DFT results

SrCa2As2P (Amm2) by MACE-MPA-0 (machine-learned potential) -> formation energy per atom -1.08 eV/atom
YInGa2Al2N6 (C2) by GGA-PBEsol -> formation energy per atom -0.88 eV/atom
CoTeMoO6 (No. 18) by r²SCAN+rVV10 (remark: not the ground state) -> formation energy per atom -1.60 eV/atom
Ga2PdSc3 (No. 123) by PET-MAD-S 1.6 (machine-learned potential) -> formation energy per atom -0.72 eV/atom
Cd2ZnLi3Rb3S6 (No. 22) by PET-MAD-S 1.6 (machine-learned potential) -> formation energy per atom -1.30 eV/atom
Ta4WCrZr2C8 (No. 2) by MACE-MPA-0 (machine-learned potential) -> formation energy per atom -0.53 eV/atom
LaCaBa2Te4 (No. 10) by PBEsol+D3(BJ) (remark: doubtful: it includes the strain energy of another functional's geometry) -> formation energy per atom -1.64 eV/atom
Ga2PtCa (No. 63) by HSE (remark: doubtful: it includes the strain energy of another functional's geometry) -> formation energy per atom -0.86 eV/atom
GaAuS2 (No. 72) by rev-vdW-DF2 -> formation energy per atom -0.53 eV/atom
SnGa2MgAs4 (No. 121) by HSE -> formation energy per atom -0.42 eV/atom
SnHfS4 (No. 11) by rev-vdW-DF2 -> formation energy per atom -1.09 eV/atom
cesium manganese bromide (No. 194) by GGA-PBEsol (remark: not the ground state) -> formation energy per atom -1.34 eV/atom
CaCuPtGe2 (I-4m2) by r²SCAN -> formation energy per atom -0.60 eV/atom
CdLa3Mg2 (No. 38) by SCAN (remark: doubtful: it includes the strain energy of another functional's geometry) -> formation energy per atom -0.15 eV/atom
Au3Cu2 (I4/mmm) by WC (remark: doubtful: it includes the strain energy of another functional's geometry) -> formation energy per atom -0.04 eV/atom
VTe4 (No. 124) by GGA-PBEsol -> formation energy per atom -0.19 eV/atom
FeV3Sc4O12 (No. 2) by GAM (remark: doubtful: it includes the strain energy of another functional's geometry) -> formation energy per atom -2.29 eV/atom
ordered Mg0.25Cd0.75B2 (No. 191) by LAK (remark: doubtful: it includes the strain energy of another functional's geometry) -> formation energy per atom 0.37 eV/atom
WSSe (No. 62), isolated sheet, 1 layer by r²SCAN (remark: doubtful: it includes the strain energy of another functional's geometry) -> formation energy per atom -0.76 eV/atom
AlGaMgSe2Te2 (No. 5) by LDA -> formation energy per atom -0.67 eV/atom
In2Mg6N (No. 225) by optB86b-vdW (remark: doubtful: it includes the strain energy of another functional's geometry) -> formation energy per atom -0.30 eV/atom
Hf4Ta4Te3Se (I4mm) by r²SCAN-L (remark: doubtful: it includes the strain energy of another functional's geometry) -> formation energy per atom -0.55 eV/atom
IrTa3Zr2 (No. 194) by HSE (remark: doubtful: it includes the strain energy of another functional's geometry) -> formation energy per atom -0.46 eV/atom
Mo2MgSi2 (No. 127) by TM (remark: doubtful: it includes the strain energy of another functional's geometry) -> formation energy per atom -0.44 eV/atom
Zn2HgS2Te (No. 44) by PET-MAD-S 1.6 (machine-learned potential) -> formation energy per atom -0.62 eV/atom
TaSrF7 (No. 11) by GGA-PBEsol -> formation energy per atom -3.54 eV/atom
antifluorite potassium hexabromorhenate by PET-OMat-S (machine-learned potential) (remark: not the ground state) -> formation energy per atom -1.12 eV/atom; vs measured: formation enthalpy = -1036 kJ/mol, or -1.193 eV/atom (solution thermochemistry)
magnesium orthovanadate (No. 64) by LDA (remark: doubtful: it includes the strain energy of another functional's geometry) -> formation energy per atom -2.91 eV/atom
Hf3S5Se (Cm) by r²SCAN+rVV10 (remark: doubtful: it includes the strain energy of another functional's geometry) -> formation energy per atom -1.83 eV/atom
Cu2Al2Se2TeS (P1) by r²SCAN -> formation energy per atom -0.71 eV/atom
nickel aluminate (No. 227) by AM05 (remark: doubtful: it includes the strain energy of another functional's geometry) -> formation energy per atom -2.26 eV/atom; vs measured: formation enthalpy = -459.25 kcal/mol (298 K)
Nb2Ta3Te4 (No. 8) by LDA (remark: doubtful: it includes the strain energy of another functional's geometry) -> formation energy per atom -0.27 eV/atom